Q: What does revPBE give for NiSO4·H2O [C2/c]?
A: The unit cell dimension a is 6.850 Å, the lattice parameter b is 7.932 Å, the c-axis lattice parameter is 7.618 Å and the angle β between lattice vectors a and c is 115.50 deg.
In experiments on it, a = 6.829, b = 7.605, c = 7.463 Å (monoclinic kieserite type (alpha), single crystal, 293 K, C2/c setting, single-crystal XRD, on the paper's own axes).

Q: What does LDA give for potassium fluoride (KF) [Fm-3m]?
A: The unit cell dimension a is 5.163 Å.
In experiments on KF (Fm-3m), a = 5.33 Å (sodium chloride structure, 298 K).

Task: estimate the r2SCAN result for hexagonal MnPtGa.
Answer: unit cell dimension a 4.326 Å and c-axis lattice parameter 5.577 Å
Experimentally, it has a = 4.331, c = 5.574 Å (300 K, neutron powder diffraction).

Q: What does B3LYP give for calcite-type vanadium borate [R-3c]?
A: The unit cell dimension a is 4.642 Å and the c-axis lattice parameter is 14.728 Å.
In experiments on VBO3 (R-3c), a = 4.573, c = 14.32 Å (diffraction).

Q: What does PBE0 give for Ba2B10O17 [P-1] (remark: it relaxed far from the starting structure)?
A: The unit cell dimension a is 6.744 Å, the lattice parameter b is 10.042 Å, the c-axis lattice parameter is 10.186 Å, the α is 75.33 deg, the angle β between lattice vectors a and c is 82.53 deg and the interaxial angle gamma is 72.33 deg.

Task: estimate the rVV10 result for palladium thiophosphate (Pd3P2S8) [P-3m1].
Answer: unit cell dimension a 6.935 Å and c-axis lattice parameter 7.345 Å
As measured, it has a = 6.836, c = 7.239 Å (diffraction).

Q: What does BEEF-vdW give for rhombohedral bismuth ferrite [R3c]?
A: The unit cell dimension a is 5.655 Å and the c-axis lattice parameter is 14.127 Å.
Experiment gives it a = 5.574, c = 13.858 Å (rhombohedral perovskite, powder, calcined at 860 C, multiphase sample, XRD Rietveld).

Q: What does LDA give for Zn3In2S6 [P3m1]?
A: The unit cell dimension a is 3.805 Å and the c-axis lattice parameter is 17.922 Å.
Experimentally, it has a = 3.87, c = 18.9 Å (X-ray diffraction).

Task: estimate the RPBE result for CsLu7S11 [Cmce].
Answer: unit cell dimension a 15.632 Å, lattice parameter b 13.580 Å and c-axis lattice parameter 19.122 Å
When CsLu7S11 (Cmce) is measured, a = 15.228, b = 13.357, c = 18.777 Å (293 K, diffraction, on the paper's own axes).

Task: estimate the r2SCAN+D4 result for sinoite (disilicon dinitride oxide).
Answer: unit cell dimension a 8.863 Å, lattice parameter b 5.480 Å and c-axis lattice parameter 4.843 Å
When it is measured, a = 8.843, b = 5.473, c = 4.835 Å (diffraction, on the paper's own axes).

Q: What does LDA give for niobium (Nb)?
A: The unit cell dimension a is 3.247 Å.
Experimentally, Nb (Im-3m) has a = 3.301 Å (cubic).

Q: What does revPBE give for Mn3B4 [Immm]?
A: The unit cell dimension a is 2.964 Å, the lattice parameter b is 3.004 Å and the c-axis lattice parameter is 12.726 Å.
Experimentally, it has a = 2.96, b = 3.032, c = 12.86 Å (diffraction, on the paper's own axes).